Computed values

- Ag3CuLa3 [Imm2]: DFT-r2SCAN second-order elastic constant C44 7.9 GPa, second-order elastic constant C55 13.8 GPa, second-order elastic constant C66 20.3 GPa
- In2MnPd9 [P4/mmm]: DFT-r2SCAN second-order elastic constant C11 194 GPa, second-order elastic constant C12 142 GPa, second-order elastic constant C13 147 GPa, second-order elastic constant C33 192 GPa, second-order elastic constant C44 74.0 GPa, second-order elastic constant C66 69.7 GPa
- CuO [I4/m]: DFT-r2SCAN second-order elastic constant C16 -9.9 GPa
- In3LaSc2 [P4/mmm]: DFT-r2SCAN second-order elastic constant C11 72.2 GPa, second-order elastic constant C12 59.0 GPa, second-order elastic constant C13 55.7 GPa, second-order elastic constant C33 88.7 GPa, second-order elastic constant C44 54.2 GPa, second-order elastic constant C66 52.3 GPa
- Ba2F5 [Ibam]: DFT-r2SCAN second-order elastic constant C11 97.1 GPa, second-order elastic constant C12 40.4 GPa, second-order elastic constant C13 48.6 GPa, second-order elastic constant C22 82.8 GPa, second-order elastic constant C23 44.8 GPa, second-order elastic constant C33 115 GPa
- Pd3PtTi2 [Cmmm]: DFT-r2SCAN second-order elastic constant C11 272 GPa, second-order elastic constant C12 160 GPa, second-order elastic constant C13 161 GPa, second-order elastic constant C22 273 GPa, second-order elastic constant C23 140 GPa, second-order elastic constant C33 281 GPa
- Ca4Rh7Sn6 [Im-3m]: DFT-r2SCAN second-order elastic constant C11 162 GPa, second-order elastic constant C12 70.7 GPa, second-order elastic constant C44 59.9 GPa
- CuGaZr4 [I422]: DFT-r2SCAN second-order elastic constant C11 180 GPa, second-order elastic constant C12 71.0 GPa, second-order elastic constant C13 91.4 GPa, second-order elastic constant C33 150 GPa, second-order elastic constant C44 26.2 GPa, second-order elastic constant C66 55.4 GPa
- Y4NSe2S [P2/m]: DFT-r2SCAN second-order elastic constant C11 176 GPa, second-order elastic constant C12 47.5 GPa, second-order elastic constant C13 63.8 GPa, second-order elastic constant C22 184 GPa, second-order elastic constant C23 63.2 GPa, second-order elastic constant C33 169 GPa
- Mg3Nb2O8 [Cmce]: DFT-r2SCAN second-order elastic constant C11 196 GPa, second-order elastic constant C12 52.3 GPa, second-order elastic constant C13 77.3 GPa, second-order elastic constant C22 206 GPa, second-order elastic constant C23 76.9 GPa, second-order elastic constant C33 179 GPa
- Ag5F8La [I-4m2]: DFT-r2SCAN second-order elastic constant C11 86.2 GPa, second-order elastic constant C12 60.7 GPa, second-order elastic constant C13 69.6 GPa, second-order elastic constant C33 124 GPa, second-order elastic constant C44 4.6 GPa, second-order elastic constant C66 9.0 GPa
- Nb2O5 [P1]: DFT-r2SCAN second-order elastic constant C45 0.1 GPa, second-order elastic constant C46 -0.1 GPa, second-order elastic constant C56 0.4 GPa
- Ca5Ga2N4 [Cmce]: DFT-r2SCAN second-order elastic constant C11 151 GPa, second-order elastic constant C12 40.9 GPa, second-order elastic constant C13 37.7 GPa, second-order elastic constant C22 146 GPa, second-order elastic constant C23 40.1 GPa, second-order elastic constant C33 139 GPa
- LuNi [Pnma]: DFT-r2SCAN second-order elastic constant C44 44.5 GPa, second-order elastic constant C55 35.3 GPa, second-order elastic constant C66 37.0 GPa
- C16H12N2O8Zn [Fdd2]: r2SCAN+rVV10 second-order elastic constant C44 15.7 GPa, second-order elastic constant C55 1.2 GPa, second-order elastic constant C66 4.4 GPa
- C2H3CuN4S [P21/c]: r2SCAN+rVV10 second-order elastic constant C11 52.9 GPa, second-order elastic constant C12 19.4 GPa, second-order elastic constant C13 27.0 GPa, second-order elastic constant C22 35.6 GPa, second-order elastic constant C23 19.1 GPa, second-order elastic constant C33 44.3 GPa
- FeGa2Sc6 [P-62m]: DFT-r2SCAN second-order elastic constant C11 126 GPa, second-order elastic constant C12 41.2 GPa, second-order elastic constant C13 55.6 GPa, second-order elastic constant C33 102 GPa, second-order elastic constant C44 55.6 GPa
- Al3Ni4Ta [R-3m]: DFT-r2SCAN second-order elastic constant C11 294 GPa, second-order elastic constant C12 129 GPa, second-order elastic constant C13 130 GPa, second-order elastic constant C33 325 GPa, second-order elastic constant C44 67.5 GPa, second-order elastic constant C14 -37.8 GPa
- Al4Pd2ScSr [Amm2]: DFT-r2SCAN second-order elastic constant C44 32.7 GPa, second-order elastic constant C55 37.1 GPa, second-order elastic constant C66 75.9 GPa
- CaHf2N4Zn [Cmcm]: DFT-r2SCAN second-order elastic constant C44 91.8 GPa, second-order elastic constant C55 105 GPa, second-order elastic constant C66 84.7 GPa
- CaLaZn4 [Imm2]: DFT-r2SCAN second-order elastic constant C44 15.8 GPa, second-order elastic constant C55 26.5 GPa, second-order elastic constant C66 11.9 GPa
- CaCuScTe3 [Cmcm]: r2SCAN+rVV10 second-order elastic constant C11 105 GPa, second-order elastic constant C12 33.3 GPa, second-order elastic constant C13 21.8 GPa, second-order elastic constant C22 78.8 GPa, second-order elastic constant C23 29.2 GPa, second-order elastic constant C33 84.7 GPa
- AgAuYZn [F-43m]: DFT-r2SCAN (remark: elastically unstable) second-order elastic constant C11 108 GPa, second-order elastic constant C12 86.7 GPa, second-order elastic constant C44 -12.5 GPa
- GaSr8Zn2 [C2/m]: DFT-r2SCAN second-order elastic constant C44 11.0 GPa, second-order elastic constant C55 6.5 GPa, second-order elastic constant C66 12.1 GPa, second-order elastic constant C15 -3.4 GPa, second-order elastic constant C25 -0.5 GPa, second-order elastic constant C35 -0.6 GPa
- NaO6ScSi2 [C2/c]: DFT-r2SCAN second-order elastic constant C44 59.2 GPa, second-order elastic constant C55 48.1 GPa, second-order elastic constant C66 85.3 GPa, second-order elastic constant C15 13.2 GPa, second-order elastic constant C25 6.8 GPa, second-order elastic constant C35 12.0 GPa
- FeRu6Al5 [Cmmm]: DFT-r2SCAN second-order elastic constant C11 405 GPa, second-order elastic constant C12 112 GPa, second-order elastic constant C13 155 GPa, second-order elastic constant C22 403 GPa, second-order elastic constant C23 159 GPa, second-order elastic constant C33 359 GPa
- CaSe4SrY2 [P2/m]: r2SCAN+rVV10 second-order elastic constant C46 22.7 GPa
- zircon-type O4PTm: DFT-r2SCAN second-order elastic constant C11 309 GPa, second-order elastic constant C12 34.2 GPa, second-order elastic constant C13 107 GPa, second-order elastic constant C33 403 GPa, second-order elastic constant C44 87.6 GPa, second-order elastic constant C66 23.3 GPa; vs expt.: C44 = 67 GPa (zircon, earlier measurement), C66 = 16 GPa (zircon, earlier measurement)
- GdLuS3 [Cmcm]: DFT-r2SCAN second-order elastic constant C11 174 GPa, second-order elastic constant C12 46.7 GPa, second-order elastic constant C13 48.7 GPa, second-order elastic constant C22 129 GPa, second-order elastic constant C23 63.4 GPa, second-order elastic constant C33 133 GPa
- Bi4La5S [Immm]: r2SCAN+rVV10 second-order elastic constant C11 99.9 GPa, second-order elastic constant C12 15.5 GPa, second-order elastic constant C13 57.6 GPa, second-order elastic constant C22 139 GPa, second-order elastic constant C23 15.2 GPa, second-order elastic constant C33 101 GPa
- CaHf2O8Te [Cmmm]: DFT-r2SCAN second-order elastic constant C11 436 GPa, second-order elastic constant C12 18.5 GPa, second-order elastic constant C13 137 GPa, second-order elastic constant C22 366 GPa, second-order elastic constant C23 108 GPa, second-order elastic constant C33 385 GPa
- Al3NiY [Pnma]: DFT-r2SCAN second-order elastic constant C11 191 GPa, second-order elastic constant C12 51.9 GPa, second-order elastic constant C13 53.4 GPa, second-order elastic constant C22 190 GPa, second-order elastic constant C23 69.3 GPa, second-order elastic constant C33 180 GPa